[DFT (LDA)] VO (vanadium monoxide) in I4̄m2, no. 119: volume per atom = 9.9 Å³/atom; vs measured: VO (Fm-3m): volume = 8.57 Å³/atom (diffraction)
[DFT-PBEsol] CaMnSb₂ in I4/mmm, no. 139, under an applied pressure of 8 GPa: volume per atom = 21.1 Å³/atom